First-principles data

crystal & space group & case & expt. & functional & remark & result \\
\hline
Cd2Zn6S5Se3 & P3m1 & neutral S vacancy (site 5 of 5), 48-atom cell & - & HLE16 & - & calculated largest energy gap near the Fermi level 1.832 eV; calculated ε(lowest unoccupied) − ε(highest occupied) 1.832 eV \\
SnSb2Te4 & R-3m & Mo substituting for Sb, 1 in 8 & - & HSE & - & calculated largest energy gap near the Fermi level 0.514 eV; calculated ε(lowest unoccupied) − ε(highest occupied) 0.514 eV; M$_{tot}$ per cell 3 Bohr magnetons; highest spin magnetic moment among all atomic sites 2.502 Bohr magnetons \\
trigonal AlGaInSb$_3$ & P3m1, trigonal & Ge-on-In substitution (site 1 of 2), sublattice concentration 1/6 & - & HSE & - & calculated largest energy gap near the Fermi level 0.337 eV; calculated ε(lowest unoccupied) − ε(highest occupied) 0.000 eV \\
orthorhombic AgCNS & Pnnm, orthorhombic & Cd-on-Ag substitution, sublattice concentration 1/8 & AgCNS (C2/c): band gap = 3.4 eV (powder, nanostructure, diffuse reflectance) & GW (G0W0@r²SCAN) & doubtful & calculated largest energy gap near the Fermi level 1.432 eV \\